First-principles data

TeO2 (Fdd2) | HSE | calculated VBM–CBM gap: 4.40 eV; vs lab value: TeO2 (P43212): band gap = 3.69 eV (powder, 295 K, diffuse reflectance)
AgBi3O4Cl2 (Amm2) | HSE | calculated VBM–CBM gap: 3.11 eV